rhombohedral InAlO₃ (space group R3c, No. 161) (+0.75% [11̄00] uniaxial strain) was studied in PBEsol, where its conduction-band effective mass equals 0.28 m_0. GeHfO4 (space group P312) was studied in PBEsol, where its frequency of the lowest Γ-point optical mode (negative values denote imaginary frequencies) equals -79.57 1/cm. Within PBE, HfNbCN (space group P4/mmm) (+1% biaxial strain in the (001) plane) is found to have an average volume per atom of 11.7 Å³ per atom. trigonal Ba₂SbI (space group P3m1, No. 156) was studied in GW (G0W0 from PBE), where its theoretical band gap Eg equals 2.42 eV. Within PBEsol, tetragonal PbSn₄Te₅ (space group I4/mmm, No. 139) (+1% [100] uniaxial strain) is found to have an average volume per atom of 31.7 Å³ per atom. NaSb (space group P4/mmm) (on the lattice of NaBi) was studied in PET-MAD-S 1.6 (machine-learned potential) (remark: without LO-TO splitting), where its ω_max(Γ) equals 157 1/cm. Within GLLB-SC, orthorhombic Ge₃HfO₈ (space group Immm, No. 71) (+1.5% [010] uniaxial strain) is found to have a hole eff. mass (directional harmonic avg.) of 3.139 m_0. AlB5N6 (space group Amm2) (at 1.5 GPa) was studied in GFN1-xTB (tight binding), where its average volume per atom equals 9.8 Å³ per atom. Measurements on GdAlO3 (perovskite, Pnma) find a density of 7.44 g/cm³. Within PBE+D3(BJ), GdAlO3 (space group P3m1) is found to have a lattice constant a of 3.365 Å, a length of lattice vector c of 6.276 Å, a density of 6.265 g/cm3 and a mean nearest-neighbour (NN) spacing of 1.985 Å. As measured, NiGe (Pnma) has a volume of 13.40 Å³/atom (diffraction). Within PET-OMat-S (machine-learned potential), orthorhombic NiGe is found to have an average volume per atom of 13.6 Å³ per atom. In the lab, ZnSe (P63mc) shows a volume of 22.39 Å³/atom (diffraction). Within PBEsol, wurtzite ZnSe (space group P6₃mc, No. 186) is found to have an average volume per atom of 22.4 Å³ per atom. Within PBEsol, Heusler FeCo₂In (space group Fm3̄m, No. 225) (-1% [111] uniaxial strain) is found to have a net spin moment of 1.27 μ_B/atom. Within PBE+D3(BJ), ZrPtSe4 (space group P2/m) (+1.5% uniaxial strain along [100]) is found to have a ΔE vs. the undeformed cell of 0.557 meV/atom and a σ_uniaxial (tensile > 0) of 0.558 GPa. Within PBEsol, monoclinic Ti₃VO₈ (space group Cm, No. 8) ((001) plane strained biaxially by -1%) is found to have a maximum site-projected spin moment of 0.652 μB, a ΔE vs. the undeformed cell of 2.670 meV/atom and an average in-plane normal stress (+ tensile, − compressive) of -3.694 GPa. orthorhombic InAlSbAs (space group Pmm2, No. 25) (at the lattice parameters of InGaSbAs) was studied in PBE, where its G_VRH equals 26.50 GPa, its E_Hill equals 66.92 GPa, its Poisson's ratio (Voigt–Reuss–Hill average) equals 0.263, its polycrystalline longitudinal sound velocity equals 4.183 km/s, its speed of sound (shear waves, polycrystal) equals 2.373 km/s and its elastic Debye temperature θD equals 253.2 K. rhombohedral Al₂PAs (space group R3m, No. 160) was studied in PBE (remark: doubtful: it includes the strain energy of another functional's geometry), where its energy difference ΔE with respect to the Cc phase equals 3.90 meV/atom. Within PBE0@PBE, a sheet of PbI2 is found to have an E_vac − E_VBM of 7.14 eV. trigonal VS₂ (space group P3̄m1, No. 164) was studied in vdW-DF-cx, where its density of states within about 0.2 eV of the Fermi energy equals 0.716 states/eV per atom and its ⟨vF⟩ equals 3.252 10⁵ m/s. trigonal Sn₂S₃Se (space group P3m1, No. 156) ((0001) plane strained biaxially by -2.4%) was studied in PBE+D3(BJ), where its lattice constant a equals 3.619 Å, its length of lattice vector c equals 12.00 Å, its density equals 5.035 g/cm3, its mean nearest-neighbour (NN) spacing equals 2.587 Å, its shortest bond length from S to its first coordination sphere equals 2.568 Å and its d_max from S to its first coordination shell equals 2.574 Å. BaNi2GeSi (space group I4mm) was studied in PBE, where its average volume per atom equals 20.3 Å³ per atom. tetragonal LiSb (space group P4/mmm, No. 123) was studied in PBEsol, where its elastic Debye temperature θD equals 205.0 K. When unstrained PbCl2 (Pnma) is measured, the volume is 25.91 Å³/atom (diffraction). Within PET-OMat-S (machine-learned potential), cotunnite (PbCl₂) ((010) plane strained biaxially by +3.6%) is found to have an average volume per atom of 29.6 Å³ per atom. Within PBE, Ti2TaNbN4 (space group P2/m) (at 8 GPa) is found to have a d_max from Nb to its first coordination shell of 2.194 Å and a volume change of -2.525 %. Within HSE06@PBE, a sheet of Pb2TeSe (remark: doubtful) is found to have an E_vac − E_VBM of 4.61 eV.